Computed values

hybrid DFT (HSE06) gives LiNdS$_{2}$ (lithium neodymium sulfide) (P2$_{1}$/c) (remark: 4f levels left out) a calculated E$_{gap}$ of 2.46 eV. evGW0 gives ilmenite-type magnesium metastannate a calculated E$_{gap}$ of 5.58 eV. In the lab, MgSnO3 (phase not stated) shows an optical gap of 3.38 eV (film, direct allowed, spray-deposited from 1:1 Mg:Sn solution, annealed at 500 C, Tauc plot). evGW0 gives RuIn3 (P42/mnm) a calculated E$_{gap}$ of 0.51 eV. r²SCAN+U gives CoO$_{4}$Sb$_{2}$ (P4$_{2}$/mbc) a calculated E$_{gap}$ of 2.41 eV. hybrid DFT (HSE06) gives SrZn$_{2}$As$_{2}$ (strontium zinc arsenide) (P$\bar{3}$m1) a calculated E$_{gap}$ of 1.10 eV. DFT (r2SCAN) predicts that C15 Co$_{2}$Zr (Fd$\bar{3}$m) has a calculated E$_{gap}$ of 0.00 eV. DFT (r2SCAN) predicts that AgAu$_{3}$Ba$_{8}$O$_{16}$Sr$_{2}$ (P$\bar{4}$m2) has a calculated E$_{gap}$ of 1.03 eV. hybrid DFT (HSE06) gives K3BP2 (C2/c) a calculated E$_{gap}$ of 2.41 eV. r²SCANh gives PbZn$_{16}$Ti$_{7}$O$_{32}$ (lead zinc titanium oxide) (C2) a calculated E$_{gap}$ of 3.72 eV. hybrid DFT (HSE06) predicts that Tl3TaS4 (I-43m) has a calculated E$_{gap}$ of 3.27 eV. In experiments on it, the band gap is 2.6 eV. r²SCAN+rVV10 predicts that Na6SrBr8 (Fm-3m) has a calculated E$_{gap}$ of 4.98 eV. G0W0 with spin-orbit coupling predicts that SrZnO2 (Pnma) has a calculated E$_{gap}$ of 4.47 eV. As measured, SrZnO2 (Pnma) has a band gap of 3.95 eV (nanostructure, optical absorption edge). HSEsol gives BaCuSe$_{2}$ (barium copper selenide) (P2$_{1}$/c) a calculated E$_{gap}$ of 1.17 eV. r²SCAN+rVV10 predicts that PbBi$_{2}$S$_{4}$ (lead bismuth sulfide) (Pnma) has a calculated E$_{gap}$ of 1.29 eV. hybrid DFT (HSE06) predicts that PdTe7Se32 (P1) has a calculated E$_{gap}$ of 0.87 eV. hybrid DFT (HSE06) predicts that wurtzite-derived MoN$_{4}$Zn$_{3}$ has a calculated E$_{gap}$ of 3.29 eV.